Computed values

DFT-PBE gives orthorhombic CsPbF₂I (#47) (remark: doubtful) a hole mass (harmonic mean over directions) of 2.068 m_e.
PET-OMat-S (machine-learned potential) predicts that monoclinic SnPbGe₂Si₁₆ (#6) (+4.5% (001) biaxial strain) has a volume of 23.8 Å³/atom.
DFT-PBE gives orthorhombic PtPdSi₂ (#47) (keeping the PtPdNi₂ lattice) a density of states within about 0.2 eV of the Fermi level of 0.542 states/eV per atom and a mean Fermi velocity of 4.901 10⁵ m/s.
PET-OMat-S (machine-learned potential) predicts that orthorhombic AlGaPAs (#42) has a formation energy of -0.46 eV/atom.
DFT (r2SCAN) predicts that Tl3AsSe3 (R3m) has a formation energy of -0.38 eV/atom.
MACE-MPA-0 (machine-learned potential) gives hexagonal CdSiO₂ (#187) (remark: doubtful: it includes the strain energy of another functional's geometry) a formation energy of -1.47 eV/atom.
PBE0 predicts that tetragonal PbAl₂SnO₆ (#121) has a calculated smallest direct gap of 3.385 eV.
DFT-PBE predicts that tetragonal Sr₂ZrRuO₆ (#87) (uniaxial strain ∥ [100]: +0.5%) has a magnetic moment of 0.20 μB/atom.
DFT-PBE predicts that rhombohedral YSc₂Al₂N₅ (#160) (+0.75% (10-10) biaxial strain) (remark: doubtful: the gap is so narrow that the bands may be inverted) has a hole mass (harmonic mean over directions) of 0.405 m_e.
DFT (r2SCAN) predicts that CuGaAl (F-43m) has a volume of 15.7 Å³/atom.
MACE-MPA-0 (machine-learned potential) predicts that orthorhombic Ni₃Cu₃Sn₂ (#25) (uniaxial strain ∥ [001]: -1%) has an energy relative to the unstrained cell of 0.481 meV/atom and a uniaxial stress, positive in tension of -1.113 GPa.
DFT-PBE predicts that BiInGa2O6 (P-3m1) has a hole mass (harmonic mean over directions) of 2.082 m_e.
DFT-PBE predicts that rhombohedral Mg₂Zn₃S₄Se (#160) (uniaxial strain ∥ [11-20]: +3%) has a calculated smallest direct gap of 1.639 eV.
rigid-ion Morse (force field) gives tetragonal Sr₂ZrSnO₆ (#83) a volume of 13.8 Å³/atom.
PBE+D3(BJ) gives trigonal In₅Ga₃Se₆S₂ (#156) (uniaxial strain ∥ [0001]: +1.6%) a volume of 27.1 Å³/atom.
DFT-PBE gives orthorhombic KNaCoF₄ (#42) a magnetic moment of 0.00 μB/atom.
PET-MAD-S 1.6 (machine-learned potential) gives B-tantalum pentoxide (#15) (+2.25% (010) biaxial strain) a volume of 12.3 Å³/atom. Experiment gives unstrained Ta2O5 (Pmmm) a volume of 12.73 Å³/atom (diffraction).
MACE-MPA-0+D3(BJ) (machine-learned potential) predicts that K2CaH2Br2 (P4/mmm) (remark: without LO-TO splitting) has a highest zone-center phonon of 1115 cm-1.
DFT-PBE gives orthorhombic Co₃Al₂GeO₈ (#44) a largest spin moment on one atom of 2.431 μB.
DFT-PBEsol predicts that LaBiSc2O6 (R32) (at 7.5 GPa) has a calculated smallest direct gap of 1.848 eV.
DFT-PBE predicts that NbMoCN (P3m1) (P3m1 order with 25% unlike pairs) has a density of states within about 0.4 eV of the Fermi level of 0.366 states/eV per atom.
revPBE predicts that a 2D slab of niobium diselenide (NbSe₂) has a calculated band gap of 0.00 eV.
DFT (r2SCAN) gives Ti2Ru4PtAl3 (R3m) a formation energy of -0.96 eV/atom.
PET-MAD-S 1.6+D3(BJ) (machine-learned potential) gives trigonal CdHgS₂ (#156) (P3m1 ordering, 17% unlike pairs) a volume of 25.4 Å³/atom.